Simulation summary

CoRh2F12 [No. 148]
functional: r2SCAN+U+rVV10
volume: 12 Å³ per atom

ZnAlPO [P1]
functional: r2SCAN+rVV10
volume: 15 Å³ per atom

Fe2O3 [P-6m2]
functional: HSE06
volume: 16 Å³ per atom
expt.: Fe2O3 (R-3c): volume 10.04 Å³/atom (diffraction)

AlMo3O6 [No. 189]
functional: r2SCAN
volume: 11 Å³ per atom

LiMnTe2 [No. 58]
functional: r2SCAN
volume: 24 Å³ per atom

Ag3GaSiO5 [No. 143]
functional: r2SCAN
volume: 20 Å³ per atom

rock-salt ScN [No. 225]
functional: r2SCAN
volume: 11 Å³ per atom
expt.: volume 11.46 Å³/atom (diffraction)

ZnAl2TaS6 [No. 74]
functional: r2SCAN+rVV10
volume: 19 Å³ per atom

CuFeO2 [No. 92]
functional: r2SCAN+U
volume: 12 Å³ per atom
expt.: CuFeO2 (R-3m): volume 11.41 Å³/atom (diffraction)

Cs3K7BaSb4 [No. 160]
functional: r2SCAN
volume: 42 Å³ per atom

BaGa2TiO6 [R3]
functional: r2SCAN
volume: 14 Å³ per atom

Nb4Mn6NiBe [P-3m1]
functional: r2SCAN
volume: 14 Å³ per atom

SrSnNbN3 [No. 54]
functional: r2SCAN
volume: 16 Å³ per atom

Ba2ScCrN4 [P-1]
functional: r2SCAN
volume: 17 Å³ per atom

Cu3WO5 [C2/m]
functional: r2SCAN+U
volume: 13 Å³ per atom

MnFe3PtB4 [No. 105]
functional: r2SCAN
volume: 9 Å³ per atom